At the PBEsol level, the point defect V(Sr)^× in ScSrSb (P4/nmm, No. 129) (24-site supercell) shows a density of states within about 0.4 eV of the Fermi level of 1.162 states/eV per atom.
At the PET-OMat-S+D3(BJ) (machine-learned potential) level, Li4SSe (P4/mmm, No. 123) (remark: without LO-TO splitting) shows a highest zone-center phonon frequency of 501 cm⁻¹.
According to revPBE0, Ga2SrTe4 (Cccm, No. 66) has a calculated widest gap near the Fermi level of 1.944 eV and a calculated gap between filled and empty levels of 1.944 eV. In the lab, Ga2SrTe4 (I4/mcm) shows a band gap of 0.93 eV (powder, 295 K, diffuse reflectance).
At the r2SCAN level, the point defect Au(i)^× in Al4Au4Ba3 (I-42m, No. 121) (33-site supercell) shows a largest shift of a host atom of 0.970 Å.
At the vdW-DF3-opt2 level, Al4GaN5(110) surface (I4/m, No. 87) (4.6 Å slab) (remark: doubtful: it includes the strain energy of another functional's geometry) shows a surface energy of 2.74 J/m².
According to r2SCAN, a neutral Li interstitial in KTaO3 (C2/m) (30-atom cell) has a net spin moment of the cell of 1 μB.
According to PBEsol, a (010) surface slab of Sn2In3Mg (~14 Å thick, indexed on the ordered crystal's axes, outermost Sn replaced by Sb) (remark: doubtful) has a density of states within about 0.2 eV of the Fermi level of 0.390 states/eV per atom.
At the r2SCAN level, a neutral Y vacancy (site 2 of 2) in Y2In3Al3N8 (P-4) (32-atom cell) shows a calculated widest gap near the Fermi level of 0.322 eV and a calculated gap between filled and empty levels of 0.107 eV.
At the TASK level, the point defect Ti(Co)^× (4-fold site) in TiCo2O4 (Imma, No. 74) (28-site supercell) (remark: not the ground state; doubtful: the moment doesn't fit the electron count, so bands are partly filled on this k-mesh) shows a net spin moment of the cell of 20 μB and a largest spin moment on one atom of 2.635 μB.
At the PBEsol level, AlK2F6 (P-3m1, No. 164) (remark: doubtful: a missing or small moment may come from starting with too little spin, or none) shows a calculated band gap of 0.00 eV.
At the HISS level, Hg2CdS3(010) surface (Imm2, No. 44) (12.4 Å slab) shows a calculated smallest direct gap of 1.948 eV.
At the r²SCAN+D3(BJ)-ATM level, an ultrathin sheet of Ga5InTe3Se3 shows a calculated widest gap near the Fermi level of 1.955 eV and a calculated gap between filled and empty levels of 1.955 eV.
At the r2SCAN level, the point defect Ge(Bi) in AlBiF6 (R-3, No. 148) (on 1 of 4 sublattice sites) shows a net spin moment of the cell of 1 μB and a largest spin moment on one atom of 0.348 μB.
According to r²SCAN+D3(BJ), ScBr3 (R-3, No. 148) has a lattice constant a of 6.668 Å, a lattice constant c of 18.82 Å, a density of 3.914 g/cm³, a mean distance to the nearest neighbour of 2.646 Å and a mean spacing of the layers of 6.272 Å. Experiment gives it a = 6.643, c = 18.765 Å (FeCl3 type) and a density of 3.914 g/cm³.
According to SevenNet-0 (machine-learned potential), the (010) surface of LaSbP2 (Cm) (4.0 Å film) (remark: doubtful: the cells may differ in a second way, such as a distortion that only some of them made, so their differences needn't come from the stated change) has a surface energy of 0.56 J/m².
At the HISS level, InZnHf2(110) surface (P4/mmm, No. 123) (10.7 Å slab) shows a density of states within about 0.2 eV of the Fermi level of 0.765 states/eV per atom.